First-principles data

ReO3-type WO3 by PET-OMAD-S (machine-learned potential) => mean atomic volume 13.8 Å³/atom [expt.: WO3 (P21/c): volume 13.24 Å³/atom (diffraction)]
VPt [P4/mmm], +4.5% biaxial strain in the (100) plane by PBEsol+SOC => density of states within about 0.2 eV of the Fermi energy 0.856 states/eV per atom, Fermi velocity averaged over the Fermi surface 3.906 10⁵ m/s
Sc3Tl2InS6 [C2/m] by HSE06 => computed bandgap energy 1.12 eV
Hf2GeS4Se2 [Cm], -0.5% uniaxial strain along [010] by vdW-DF => strain energy 0.214 meV per atom, σ (uniaxial, tension positive) -0.546 GPa
ZrAl2Ge [I4/mmm] by LDA => computed bandgap energy 0.00 eV
CuGe2P3 [Imm2] by PET-OMAD-S (machine-learned potential) => mean atomic volume 19.0 Å³/atom
CsPbBr3 [Cmcm], +2.4% biaxial strain in the (010) plane by HSE06 => computed bandgap energy 3.41 eV
Sn3Ge2 [Imm2], at 0.5 GPa by r²SCAN => wavenumber of the lowest-lying optical phonon at the Brillouin zone centre (negative if imaginary) 38.22 1/cm
Mo2RhC [P63/mmc] by OFR2 => density of states within about 0.2 eV of the Fermi energy 0.740 states/eV per atom
MgNbCuNi [F-43m] by LAK => density of states within about 0.2 eV of the Fermi energy 0.471 states/eV per atom, Fermi velocity averaged over the Fermi surface 2.820 10⁵ m/s
ZrSn2SiO8 [Cmm2] by HSE06 => computed bandgap energy 3.84 eV
Au3In [Pmmn], at 3 GPa by PBEsol => mean atomic volume 17.6 Å³/atom [expt.: Au3In (Pmmn) at ambient pressure: volume 17.98 Å³/atom (diffraction)]
Sn2GeSi9 [P3m1] by PBEsol => density of states within about 0.4 eV of the Fermi energy 0.134 states/eV per atom
InGa7Se6S2 [P3m1], +2% uniaxial strain along [11-20] by r²SCAN+D3(BJ) => mean atomic volume 24.6 Å³/atom
ZrIr2In [I4/mmm] by r²SCAN => ρab (phonon-limited, 300 K) 40.01 μΩ·cm, phonon resistivity ρph parallel to c at room temperature 3.474 μΩ·cm, electron-phonon coupling strength λ 0.189, electron mean free path at room temperature 19.33 nm
Ca2Cu3 [P-3m1] by PBEsol => ρ × λ parallel to the c axis 15.04 10⁻¹⁶ Ω m²
HfNiRhIn [F-43m] by HSE06 => wavenumber of the lowest-lying optical phonon at the Brillouin zone centre (negative if imaginary) 115.0 1/cm
AuGaS2 [P42/m] by MN15-L => mh* (harmonic average over directions) 0.978 m_0
LuTaO4 [P2/c] by MACE-MPA-0 (machine-learned potential) (remark: without LO-TO splitting) => highest optical phonon frequency at Γ 790 1/cm
Ti5WIn2 [I4/mmm] by PBEsol => density of states within about 0.2 eV of the Fermi energy 1.132 states/eV per atom, arithmetic mean of the Voigt and Reuss shear moduli 54.81 GPa, Hill Young's modulus EH 144.0 GPa, elastic stiffness constant C11 229.3 GPa, elastic stiffness constant C12 67.20 GPa, elastic stiffness constant C13 102.8 GPa
Ge2BiGaSe5 [Cm] by r²SCAN => mean atomic volume 28.0 Å³/atom
Ga3P2As [I-4m2] by r²SCAN => E_f -0.49 eV/atom
MgThI6 [P-31m] by HSE06+D3(BJ) => mean atomic volume 39.9 Å³/atom
Ti2CAs [R3m] by PET-MAD-S 1.6 (machine-learned potential) => wavenumber of the lowest-lying optical phonon at the Brillouin zone centre (negative if imaginary) 193.2 1/cm
ZnCdO4 [P21/c] by PBEsol+D3(BJ) => mh* (harmonic average over directions) 1.118 m_0, arithmetic mean of the Voigt and Reuss shear moduli 52.00 GPa, Hill Young's modulus EH 140.6 GPa, highest zone-center phonon frequency of the computed cell 848.9 1/cm, energy of mixing ΔE_mix (reference states: ZnO2 and CdO2, both in space group Pa-3) 25.24 meV per atom, polycrystalline Poisson's ratio ν (Hill average) 0.352
KMoCl6 [R-3] by PBEsol => wavenumber of the lowest-lying optical phonon at the Brillouin zone centre (negative if imaginary) 43.41 1/cm
Cu2HgSnSTe3 [Cm], at 3 GPa by SG4 => mean atomic volume 25.7 Å³/atom
HgZn3SeTe3 [R3m], at 3 GPa by HSE06 => computed minimum direct band gap 0.794 eV
InAu5Al [P4/mmm] by PBEsol => mean atomic volume 18.0 Å³/atom
TiPdAl [P63/mmc], -1% biaxial strain in the (0001) plane by r²SCAN => unit cell dimension a 4.409 angstrom, length of lattice vector c 5.382 angstrom, mass density 6.645 g/cc, mean nearest-neighbour distance 2.594 angstrom, shortest Pd–X distance (X in the first shell) 2.545 angstrom, maximum first-shell bond length around palladium 2.879 angstrom
Y2AgSn [Amm2] by MACE-MPA-0 (machine-learned potential) => bulk modulus 54 GPa
ZrNbZn [I4mm] by r²SCAN => wavenumber of the lowest-lying optical phonon at the Brillouin zone centre (negative if imaginary) 115.4 1/cm